Computed values

## AlBSb2 (R3m), under biaxial strain of +2.25% in the (0001) plane, other dimensions fixed
LDA results
calculated band gap: 0.0 eV

## silver bromide, nanosheet
PBEsol results
ionization potential: 6.3 eV

## SrCa2F6 (I4/mmm), +2% biaxial strain in the (001) plane, other dimensions held
r²SCAN+D3(BJ) results
static dielectric constant: 8

## MgAl2ZrO6 (R32)
LDA results
formation energy: -3.3 eV/atom

## cubic Rb3Bi, [110] axis strained uniaxially by +1.6%
r2SCAN results
density: 4.207 g/cm³
mean distance to the nearest neighbour: 3.895 Å
shortest distance from Rb to its first shell of neighbours: 3.894 Å
longest distance from Rb to its first shell of neighbours: 3.923 Å
mean transverse strain: -0.452 %
observed: unstrained Rb3Bi (cubic, Fm-3m): density = 4.27 g/cm³ (X-ray density)

## Sr3CrN3 (P63/m), [0001] axis strained uniaxially by +2%
LDA results
density of states within about 0.4 eV of the Fermi level: 0.312 states/eV per atom

## NaMgBi (P4/nmm)
revTPSS results
formation energy: -0.4 eV/atom

## Sc2Al2As3N (I4/mmm)
PBEsol results
lowest optical phonon at the zone centre (negative if imaginary): -124.9 cm⁻¹

## SnGe (C2/m), (010) biaxial strain, ε = +1.5%
PET-OMat-S (machine-learned potential) results
energy relative to the unstrained cell: 3.213 meV/atom
mean in-plane stress, positive in tension: 1.358 GPa

## Hf2ZrTiO8 (P-4m2)
PBEsol results
formation energy: -3.4 eV/atom

## InGaAs2 (P3m1), (0001) biaxial strain, ε = +1.6%
PBEsol results
volume: 26 Å³/atom

## ThAu (Cmcm), (001) biaxial strain, ε = +1%
PBEsol results
density of states within about 0.2 eV of the Fermi level: 1.058 states/eV per atom
mean Fermi velocity: 3.392 10⁵ m/s
energy relative to the unstrained cell: 1.666 meV/atom
mean in-plane stress, positive in tension: 1.086 GPa

## Zn3Ge3P4Br4 (Imm2), in the Zn3Ge3P4Cl4 lattice
PBE results
remark: doubtful
density of states within about 0.4 eV of the Fermi level: 0.182 states/eV per atom

## PbTi2ZrO6 (P4/mmm)
PBEsol results
volume: 11 Å³/atom

## BiAlO3 (R3m), (0001) biaxial strain, ε = +1%
PET-OMat-S (machine-learned potential) results
energy relative to the unstrained cell: 2.450 meV/atom
mean in-plane stress, positive in tension: 3.333 GPa

## Ba2ScTaO6 (Pmm2)
LDA results
remark: doubtful
volume: 13 Å³/atom

## MgHgS2 (R3m), (0001) biaxial strain, ε = -3%
PBEsol results
energy relative to the unstrained cell: 13.53 meV/atom
mean in-plane stress, positive in tension: -2.974 GPa

## Ti6V13Ga7 (R-3m)
PBE results
volume: 15 Å³/atom

## Al4PN3 (P-43m)
B3LYP results
remark: doubtful: the step to a band edge, which was taken from another method's bands, may not hold here
calculated band gap: 1.2 eV

## LiHTa2O6 (R3)
AM05 results
hole mass (harmonic mean over directions): 1.899 m_e

## tetragonal zinc phosphide, (001) biaxial strain, ε = -1.6%
PBE results
electron effective mass: 0.16 m_e

## ZrTaNb2N4 (P3m1), -1.2% biaxial strain in the (0001) plane
SevenNet-l3i5 (machine-learned potential) results
volume: 11 Å³/atom

## WMoO6 (P4mm), (001) biaxial strain, ε = +1%
PET-OMAD-S (machine-learned potential) results
volume: 14 Å³/atom

## YAgO2 (P-6m2), initial symmetry P-6m2
WC results
volume: 16 Å³/atom

## NbSe2 (R3m), at 8 GPa
r2SCAN results
density of states within about 0.2 eV of the Fermi level: 0.759 states/eV per atom
mean Fermi velocity: 2.929 10⁵ m/s

## Pb3Hg3S3TeSe2 (P31m)
AM05 results
volume: 32 Å³/atom

## In2Si2O7 (C2/m)
r2SCAN results
lowest optical phonon at the zone centre (negative if imaginary): 109.9 cm⁻¹

## WMo2AlN4 (Cm), (001) biaxial strain, ε = +2.25%
PBE results
longest distance from Mo to its first shell of neighbours: 2.141 Å
strain normal to the (001) plane: -1.406 %

## KMnF5 (Cmce)
PBE+U results
formation energy: -2.7 eV/atom

## Hf2AuAl3 (R-3m), +1.2% biaxial strain in the (11-20) plane
PBEsol results
density of states within about 0.2 eV of the Fermi level: 0.682 states/eV per atom

## PdSn4 (Ccce)
SevenNet-l3i5 (machine-learned potential) results
volume: 25 Å³/atom
observed: volume = 23.55 Å³/atom (diffraction)

## CoAuAg2 (Pmm2), spin-unpolarized
PBE results
remark: doubtful
density of states within about 0.4 eV of the Fermi level: 1.171 states/eV per atom